- Mo<sub>3</sub>Nb<sub>2</sub>VS<sub>12</sub>, two-dimensional (2D) nanosheet, under an in-plane biaxial strain of +3%: MS2 work function φ 6.20 eV
- Na<sub>3</sub>OCl in Pm-3m, (111) biaxial strain, ε = -1%: PBEsol+D3(BJ) electron effective mass m* 0.35 m_0
- YPt<sub>2</sub>Si<sub>2</sub> in P4/nmm: DFT-PBEsol ΔH<sub>f</sub> -1.16 eV atom⁻¹
- ZnO: rev-vdW-DF2 isotropic aggregate V<sub>S</sub> 2.695 km/s, Debye temperature Θ<sub>D</sub> from the average sound velocity 393.4 K [experiment: transverse speed of sound = 2.95 km/s (zincite), Debye temperature = 414 K (calorimetric, T→0 limit from published cryogenic heat capacities)]
- WBiF in P-6m2, under an applied pressure of 1 GPa: rev-vdW-DF2 average DOS within approximately ±0.2 eV of the Fermi level 1.150 states/eV per atom
- AgPb4Se4S4 in R3m: PET-OMAD-S (machine-learned potential) compression modulus 33 GPa
- WSSe, sheet: PBE+SOC (remark: doubtful) EA 4.08 eV
- behierite (BTaO<sub>4</sub>): DFT (LDA) ΔH<sub>f</sub> -3.29 eV atom⁻¹
- rutile SnO<sub>2</sub> in P4<sub>2</sub>/mnm: PW91 calculated direct gap E<sub>g</sub>,dir 0.663 eV [experiment: band gap = 3.7 eV (n-type)]
- ordered Mg<sub>0.5</sub>Zn<sub>0.5</sub>Se in P3m1: PET-OMat-S (machine-learned potential) lowest optical-branch frequency at the BZ center (negative for an imaginary mode) 53.10 cm-1
- AuGa<sub>2</sub> in Fm-3m: DFT-PBEsol compression modulus 87 GPa
- AgCrS2 in C2/m, -2.4% biaxial strain in the (001) plane: DFT-PBEsol V/N 17.6 Å^3/atom [experiment: unstrained AgCrS2 (R3m): volume = 18.11 Å³/atom (diffraction)]
- Al<sub>2</sub>TaNbO<sub>8</sub> in Cm, (010) biaxial strain, ε = -1%: DFT-PBE unit-cell parameter a 12.14 Å, b 3.826 Å, lattice parameter c 6.458 Å, mass density 5.300 g/cm3, average nearest-neighbor distance ⟨d<sub>NN</sub>⟩ 1.868 Å, distance from oxygen to the closest atom in its first coordination shell 1.796 Å
- BAlSb2 in R3m, +1% biaxial strain in the (0001) plane: DFT (r2SCAN) strain energy 2.126 meV/atom, average in-plane stress (tensile positive) 1.396 GPa
- Mn<sub>3</sub>Co<sub>2</sub>O<sub>5</sub> in R-3m, (11-20) biaxial strain, ε = -2.25%: CHGNet 0.3.0 (machine-learned potential) V/N 10.5 Å^3/atom
- tetragonal perovskite BaTiO<sub>3</sub>, uniaxial strain ε = +1.2% along [110]: GW (G0W0@PBE) calculated E<sub>g</sub> 3.24 eV [experiment: unstrained BaTiO3 (tetragonal, P4mm): band gap = 3.3 eV]
- Fe<sub>2</sub>AsCl, two-dimensional (2D) nanosheet, uniaxial strain ε<sub>xx</sub> = -1.6%, x ∥ shortest lattice vector: DFT-PBE average DOS within approximately ±0.2 eV of the Fermi level 0.464 states/eV per atom, spin polarization near the Fermi level 34.42 %, largest atomic spin magnetic moment 2.334 μB
- HfTeF<sub>2</sub> in P4/mmm: RPBE V/N 24.8 Å^3/atom
- β-H<sub>2</sub>NiO<sub>2</sub>, under an applied pressure of 0.5 GPa: r2SCAN+rVV10 unit-cell parameter a 3.110 Å, lattice parameter c 4.408 Å, mass density 4.170 g/cm3, average nearest-neighbor distance ⟨d<sub>NN</sub>⟩ 1.186 Å, distance from nickel to the closest atom in its first coordination shell 2.059 Å, distance from Ni to its farthest first-shell neighbor 2.059 Å [experiment: H2NiO2 (P-3m1) at ambient pressure: density = 3.94 g/cm³ (X-ray); H2NiO2 (brucite type, P-3m1) at ambient pressure: a = 3.117 Å]
- 3C-AlN: MS2 electron effective mass m* 0.37 m_0
- W3MoS8 in P-6m2, -1.5% biaxial strain in the (0001) plane: PBE+D3(BJ) calculated E<sub>g</sub> 0.86 eV [experiment: Mo0.25W0.75S2 (alloy, P63/mmc): band gap = 2.27 eV (1 layer, 300 K, scanning tunnelling spectroscopy)]
- Na2LaLuS4 in C2/m: MACE-MPA-0 (machine-learned potential) compression modulus 38 GPa
- perovskite KMgF<sub>3</sub> in Pm-3m: DFT-PBEsol V/N 12.7 Å^3/atom [experiment: volume = 12.70 Å³/atom (diffraction)]
- SnWTe8 in P422: PET-OMat-S (machine-learned potential) lowest optical-branch frequency at the BZ center (negative for an imaginary mode) 19.50 cm-1
- LuTaO<sub>4</sub> in P-4m2, under an applied pressure of 15 GPa: DFT-PBEsol V/N 10.3 Å^3/atom [experiment: LuTaO4 (P2/c) at ambient pressure: volume = 11.92 Å³/atom (diffraction)]
- Li<sub>3</sub>AlAs<sub>2</sub>Mo<sub>2</sub>O<sub>14</sub> in P-1: PBE0@PBE calculated direct gap E<sub>g</sub>,dir 5.460 eV
- AuAgIn<sub>2</sub>Sn<sub>6</sub> in C2, lattice fixed to that of AuCuIn<sub>2</sub>Sn<sub>6</sub>: DFT-PBEsol (remark: doubtful) average DOS within approximately ±0.2 eV of the Fermi level 0.409 states/eV per atom
- Ni: DFT (r2SCAN) average DOS within approximately ±0.2 eV of the Fermi level 1.452 states/eV per atom, average Fermi velocity 3.181 10⁵ m/s, spin polarization near the Fermi level -80.37 %, largest atomic spin magnetic moment 0.762 μB [experiment: ordered moment = 0.6 μB (fcc, for Ni, 0 K, neutron diffraction)]
- PbGeSi<sub>4</sub>N<sub>8</sub> in R3m: GFN1-xTB (tight binding) electron effective mass m* 0.52 m_0
- CdTa<sub>2</sub>O<sub>6</sub> in P4<sub>2</sub>/mnm: SevenNet-l3i5 (machine-learned potential) V/N 12.8 Å^3/atom
- HfNbCN in P4/mmm, +1.5% biaxial strain in the (001) plane, other dimensions held: DFT-PBEsol (remark: without LO-TO splitting) top zone-centre optical mode 601 cm-1
- Mg<sub>7</sub>SSe<sub>6</sub> in Imm2: PBE+D3(BJ) lowest optical-branch frequency at the BZ center (negative for an imaginary mode) 19.62 cm-1